With HSE06, we obtain for KCoI3 [P63/mmc] a calculated Eg (direct) of 2.79 eV and a calculated SOC-corrected band gap of 2.66 eV.
With HSE06, we obtain for TlAgSe [P-6m2] a calculated Eg (direct) of 0.32 eV and a calculated SOC-corrected band gap of 0.00 eV.
Calculations on orthorhombic zinc silicon nitride with HSE06 yield a calculated Eg (direct) of 5.17 eV and a calculated SOC-corrected band gap of 4.86 eV.
Calculations on MnMgRb2Cl6 [R-3m, rhombohedral] with r²SCAN+U+rVV10 yield a calculated Eg (direct) of 4.40 eV.
With r²SCAN+rVV10, we obtain for BaAgSb [R3m] a calculated Eg (direct) of 0.64 eV and a calculated SOC-corrected band gap of 0.00 eV.
With HSE06, we obtain for C13H17NO3 [P-1, triclinic] a calculated Eg (direct) of 4.01 eV and a calculated SOC-corrected band gap of 3.85 eV.
With HSE06, we obtain for CoAgK2F6 [Immm, orthorhombic] a calculated Eg (direct) of 2.05 eV.
Calculations on MoMg2CaN4 [Pmn21, orthorhombic] with HSE06 yield a calculated Eg (direct) of 4.29 eV and a calculated SOC-corrected band gap of 4.11 eV.
With HSE06, we obtain for Gd2O2Se (gadolinium oxyselenide) [P63/mmc, hexagonal] a calculated Eg (direct) of 3.12 eV. Experimentally, Gd2O2Se (P-3m1) has a band gap of 3.6 eV (powder).
With HSE06, we obtain for HfAsO4F [C2/m, monoclinic] a calculated Eg (direct) of 6.85 eV, a calculated SOC-corrected band gap of 6.80 eV and a calculated smallest direct gap including spin–orbit coupling (SOC) of 6.85 eV.
With HSE06, we obtain for Ti2O(PO4)2·2H2O [P-1, triclinic] a calculated Eg (direct) of 4.51 eV and a calculated SOC-corrected band gap of 4.51 eV.
With HSE06, we obtain for CrAg2RbCl8 [P-1, triclinic] a calculated Eg (direct) of 1.42 eV.
With HSE06, we obtain for La5Ta2O12 [C2/m] a calculated Eg (direct) of 1.69 eV.
Calculations on U2H2IBr3 [P3m1, trigonal] with HSE06 yield a calculated Eg (direct) of 2.29 eV.
With r²SCAN+rVV10, we obtain for PuBaLiS3 [P21/m, monoclinic] a calculated Eg (direct) of 0.51 eV and a calculated SOC-corrected band gap of 0.31 eV.
With HSE06, we obtain for weberite-type TaHo3O7 (remark: 4f levels left out) a calculated Eg (direct) of 5.35 eV, a calculated SOC-corrected band gap of 5.02 eV and a calculated smallest direct gap including spin–orbit coupling (SOC) of 5.25 eV.
Calculations on BaZnOS [Cmcm] with HSE06 yield a calculated Eg (direct) of 3.69 eV and a calculated SOC-corrected band gap of 3.40 eV. In the lab, it shows a band gap of 3.9 eV (powder, diffuse reflectance).
Calculations on PbLiKCl6 [P312, trigonal] with HSE06 yield a calculated Eg (direct) of 2.90 eV, a calculated SOC-corrected band gap of 2.85 eV and a calculated smallest direct gap including spin–orbit coupling (SOC) of 2.88 eV.
Calculations on C12H12N2O16Yb2 [P-1, triclinic] with HSE06 yield a calculated Eg (direct) of 4.23 eV.
Calculations on TcCa2NaN4 [Pmn21, orthorhombic] with HSE06 yield a calculated Eg (direct) of 3.29 eV and a calculated SOC-corrected band gap of 3.18 eV.
Calculations on AlMn3KO8 [Cm, monoclinic] with HSE06 yield a calculated Eg (direct) of 3.30 eV.
Calculations on BaAg2SiO4 [I-42m] with HSE06 yield a calculated Eg (direct) of 3.19 eV and a calculated SOC-corrected band gap of 2.06 eV.
Calculations on K2NiTe2 [Immm] with HSE06 yield a calculated Eg (direct) of 2.24 eV, a calculated SOC-corrected band gap of 1.15 eV and a calculated smallest direct gap including spin–orbit coupling (SOC) of 2.19 eV.
Calculations on Cs3KCd2Pb2 [Pm] with HSE06 yield a calculated Eg (direct) of 0.63 eV, a calculated SOC-corrected band gap of 0.43 eV and a calculated smallest direct gap including spin–orbit coupling (SOC) of 0.66 eV.